Calculated properties

Calculations on rhombohedral BiAlO₃ (uniaxial ε_[112̄0] = +2.4%, ε⊥ = 0) with DSH yield a theoretical energy band gap of 4.86 eV.
Calculations on AuCd-type MoPt with TM yield a volume per atom of 15.0 Å^3/atom.
With HSE06, we obtain for FeBi₂F₈ in #12 (+0.5% isotropic strain within the (001) plane) a maximum local spin moment of 3.598 μ_B, an energy relative to the unstrained structure of 0.259 meV per atom and an average in-plane normal stress (+ tensile, − compressive) of 0.506 GPa.
Calculations on RbSr₂BiO₅ in #71 with HSE06 yield a formation energy per atom of -1.95 eV per atom.
With r²SCAN, we obtain for Sr₅N₂Se₂ in #12 (-1.5% isotropic strain within the (001) plane) a theoretical energy band gap of 1.05 eV.
With PBEsol, we obtain for NbRuIr₂ in #123 (remark: without LO-TO splitting) a top zone-centre optical mode of 190 cm-1.
Calculations on BeHgZn₂Te₂Se₂ in #1 with PBEsol yield a formation energy per atom of -0.42 eV per atom.
Calculations on YNiIn in #194 with r²SCAN yield a volume per atom of 20.6 Å^3/atom.
With HSE06, we obtain for BeCuGaS₃ in #9 (same cell size and shape as BeCuGaSe₃) a theoretical energy band gap of 2.12 eV.
With PBEsol, we obtain for YPt₇ in #225 (same cell size and shape as ScPt₇) (remark: doubtful) a density of electronic states g(E) within roughly 0.2 eV on either side of the Fermi level of 0.948 states/eV per atom.
With r²SCAN, we obtain for SnSO₃ in #11 a density ρ of 4.190 g cm⁻³, a mean distance to the closest neighbouring atom of 1.679 Å, an a-axis lattice constant of 4.621 Å, a b of 5.415 Å, a length of lattice vector c of 6.614 Å and a mean distance between the tin site and the 9 closest atoms of 2.873 Å.
Calculations on NaYAg₂Cl₆ in #146 (at p = 6 GPa) with PBEsol (remark: doubtful: it relaxed to a cell whose proportions differ from the given one's by over 8%) yield a directionally averaged hole effective mass (harmonic mean) of 1.143 mₑ.
Calculations on La₂NiPtO₆ in #12 (120° spiral spin structure) with LDA+U yield a maximum local spin moment of 1.656 μ_B and an energy relative to the FM-initialized state of -7.142 meV per Ni atom.
Calculations on TiRh₃ in #221 with LAK yield a volume per atom of 14.6 Å^3/atom. Experimentally, it has a volume of 13.96 Å³/atom (diffraction).
Calculations on YPb₂ in #63 with BEEF-vdW yield a volume per atom of 29.5 Å^3/atom. Experimentally, YPb2 (Cmcm) has a volume of 27.77 Å³/atom (diffraction).
With TASK, we obtain for rocksalt mercuric telluride in #225 (at p = 2 GPa) a theoretical energy band gap of 0.00 eV. In the lab, HgTe (F-43m) at ambient pressure shows a band gap of 0.0 eV (300 K).
With PET-OMAD-S (machine-learned potential), we obtain for HfTaAl in #194 a formation energy per atom of -0.22 eV per atom.
Calculations on CaGaSn4 in Immm with r²SCAN yield a density ρ of 6.062 g cm⁻³, a mean distance to the closest neighbouring atom of 3.043 Å, an a-axis lattice constant of 4.426 Å, a b of 6.814 Å, a length of lattice vector c of 10.62 Å and a mean distance between the gallium site and the 10 closest atoms of 3.198 Å.
Calculations on Cu4Zn5 in I4/mmm (-1% biaxial strain in the (001) plane) with PBEsol (remark: doubtful) yield an energy relative to the unstrained structure of 0.208 meV per atom.
Calculations on Ag₆GeSO₈ in #141 with revTPSS (remark: doubtful: it includes the strain energy of another functional's geometry) yield a formation energy per atom of -0.66 eV per atom.
Calculations on stannite Cu₂CdGeTe₄ with r²SCAN yield an a-axis lattice constant of 6.183 Å, a length of lattice vector c of 12.00 Å, a density ρ of 5.955 g cm⁻³, a mean distance to the closest neighbouring atom of 2.614 Å, a minimum first-shell distance around Cd of 2.841 Å and a longest Cd–neighbour distance in the first coordination sphere of 2.841 Å. In experiments on Cu2CdGeTe4 (I-42m), a = 6.114 Å (tetragonal, XRD) and the density is 6.12 g/cm³ (stannite, 300 K, X-ray).
Calculations on TiAg₂Al in #123 (same cell size and shape as TiCu₂Al) with PET-OMat-S (machine-learned potential) (remark: without LO-TO splitting) yield a top zone-centre optical mode of 344 cm-1.
Calculations on LaSn₂NbO₆ in #148 with r²SCAN yield a theoretical lowest direct bandgap of 2.784 eV.
Calculations on NpAu2Ge2 in I4/mmm with HSE06 (remark: not the ground state) yield a theoretical energy band gap of 0.00 eV.